DFT results

MgCd₂SnO₄ (space group R3m, rhombohedral), keeping the MgCd₂ZnO₄ lattice
functional: HSE06
density of states within about 0.2 eV of the Fermi energy: 0.111 states/eV per atom

Mg₃ZnS₂Se₂ (space group R3m, rhombohedral)
functional: evGW0@r2SCAN
calculated bandgap energy: 4.0 eV

Cd₃Mg₂S₄Se (space group R3m, rhombohedral)
functional: HSE06
E_f: -1.1 eV/atom

Co₄HfNbSi₄ (space group Cmmm, orthorhombic)
functional: MACE-MPA-0 (machine-learned potential)
remark: without LO-TO splitting
top zone-centre optical mode: 492 cm⁻¹

Ti₂Co (space group I4/mmm, tetragonal), under 8 GPa
functional: rev-vdW-DF2
remark: without LO-TO splitting
top zone-centre optical mode: 349 cm⁻¹

TaNbPt₂ (space group C2/m, monoclinic)
functional: r2SCAN
density of states within about 0.4 eV of the Fermi energy: 0.750 states/eV per atom
highest phonon frequency at q = 0 for the cell used in the calculation: 223.2 cm⁻¹
enthalpy of mixing ΔH_mix from the Pmma end members NbPt and TaPt: -4.061 meV atom⁻¹

SrBiBS₄ (space group C2/m, monoclinic), under biaxial strain of +2.4% in the (100) plane
functional: r2SCAN
lattice parameter a: 14.27 Å
b: 6.349 Å
c-axis lattice parameter: 7.774 Å
volumetric mass density: 4.213 g/cc
average nearest-neighbor distance ⟨d_NN⟩: 2.189 Å
minimum first-shell distance around B: 1.796 Å

GaIn4As3P2 (space group R3m)
functional: optB88-vdW
remark: doubtful: it includes the strain energy of another functional's geometry
E_f: -0.2 eV/atom

3R-copper aluminum dioxide, uniaxial [0001] strain of -2%
functional: PBEsol
average volume per atom: 10 Å³/atom
observed: unstrained CuAlO2 (R-3m): volume 10.04 Å³/atom (diffraction)

1T-tantalum disulphide (space group P-3m1, trigonal), +3.6% axial strain along [11-20] at fixed cross-section
functional: optB88-vdW
frequency of the lowest Γ-point optical mode (negative values denote imaginary frequencies): 189.8 cm⁻¹

ScZrV2Bi2 (space group I4mm), on the lattice of ScZrV2Sb2
functional: r2SCAN
density of states within about 0.2 eV of the Fermi energy: 0.547 states/eV per atom

Se (elemental selenium) (space group P3₁21, trigonal)
functional: LDA
remark: doubtful: it includes the strain energy of another functional's geometry
ΔE relative to C2/c: -143.3 meV atom⁻¹

Hf₂SSe₃ (space group C2/m, monoclinic)
functional: HSE06+D3(BJ)
calculated lowest direct band-gap energy E_dir: 1.277 eV
observed: Hf2SSe3 (alloy, P-3m1): band gap 1.35 eV (300 K, optical absorption edge)

GeTiO4 (space group C2221), on the lattice of GeSiO4
functional: PBEsol+DMFT
maximum long-time d-shell magnetic moment in the paramagnetic phase: 0.000 μB
highest instantaneous on-site magnetic moment of the d electrons: 1.205 μB

InGa₂P₃ (space group I-4m2, tetragonal), under biaxial strain of +2.4% in the (001) plane
functional: PBEsol+D3
total energy per atom referenced to zero strain: 8.549 meV atom⁻¹
mean in-plane stress (negative in compression): 2.579 GPa

KS (space group P-6m2)
functional: r2SCAN
average volume per atom: 31 Å³/atom

NaAlHf₂O₆ (space group R3, rhombohedral)
functional: MACE-MPA-0+D3(BJ) (machine-learned potential)
E_f: -3.3 eV/atom

PSe₂S₃F (space group P1, triclinic)
functional: HSE06+D3(BJ)
E_f: -0.4 eV/atom

Ti₃MoN₂ (space group Imma, orthorhombic)
functional: r2SCAN
average volume per atom: 12 Å³/atom

LaEuPo₂ (space group P4/mmm, tetragonal)
functional: PBEsol
remark: without LO-TO splitting
top zone-centre optical mode: 132 cm⁻¹

Ba₂Br₅ (space group Ibam, orthorhombic), under biaxial strain of -0.75% in the (001) plane
functional: HSE06
density of states within about 0.4 eV of the Fermi energy: 0.172 states/eV per atom
total energy per atom referenced to zero strain: 0.594 meV atom⁻¹
mean in-plane stress (negative in compression): -0.395 GPa

RbK4AuBi2 (space group R-3m)
functional: MS1
calculated lowest direct band-gap energy E_dir: 0.798 eV

CaNbSbO6 (space group Cm)
functional: r2SCAN
mean clamped-ion dielectric constant: 3.761
polarization-averaged long-wavelength refractive index: 1.939

SrPb₅Te₆ (space group C2/m, monoclinic)
functional: PBEsol
remark: doubtful
mean clamped-ion dielectric constant: 20.97
polarization-averaged long-wavelength refractive index: 4.579